DFT results

In the lab, V3CAs (Cmcm) shows a volume of 12.21 Å³/atom (diffraction). Calculations on V3CAs (Cmcm) (compare: mixture) with DFT-LDA yield a DFT-LDA atomic volume of 11.44 Å³ per atom and an E_form calculated within the LDA of -0.608 eV/atom.
Calculations on Mg3PdCu (Cmcm) (compare: mixture) with DFT-LDA yield a DFT-LDA atomic volume of 16.01 Å³ per atom and an E_form calculated within the LDA of -0.334 eV/atom.
Experimentally, BaCuBi (P63/mmc) has a volume of 30.43 Å³/atom (diffraction). Calculations on BaCuBi (P63/mmc) (compare: mixture) with DFT-LDA yield a DFT-LDA atomic volume of 28.58 Å³ per atom and an E_form calculated within the LDA of -0.568 eV/atom.
With DFT-LDA, we obtain for the Sr-Au-Ga compound SrAu2Ga (Pnma) (compare: mixture) a DFT-LDA atomic volume of 20.61 Å³ per atom and an E_form calculated within the LDA of -0.655 eV/atom.
With DFT-LDA, we obtain for the Y-Ni-Rh compound Y2Ni3Rh (R-3m) (compare: elements) a DFT-LDA atomic volume of 14.86 Å³ per atom and an E_form calculated within the LDA of -0.555 eV/atom.
As measured, DyTl (Pm-3m) has a volume of 26.22 Å³/atom (diffraction). Calculations on DyTl (Pm-3m) (compare: structure) with DFT-LDA (remark: 4f levels left out) yield a DFT-LDA atomic volume of 24.83 Å³ per atom and an E_form calculated within the LDA of -0.462 eV/atom.
With DFT-LDA, we obtain for NbNiB3 (niobium nickel boride) (Cmcm) (compare: mixture) a DFT-LDA atomic volume of 8.52 Å³ per atom, an E_form calculated within the LDA of -0.576 eV/atom and a LDA max. site moment of 0.00 Bohr magnetons.
Calculations on Zr3Cd3O (zirconium cadmium oxide) (Fd-3m) (compare: mixture) with DFT-LDA yield a DFT-LDA atomic volume of 17.36 Å³ per atom and an E_form calculated within the LDA of -0.977 eV/atom.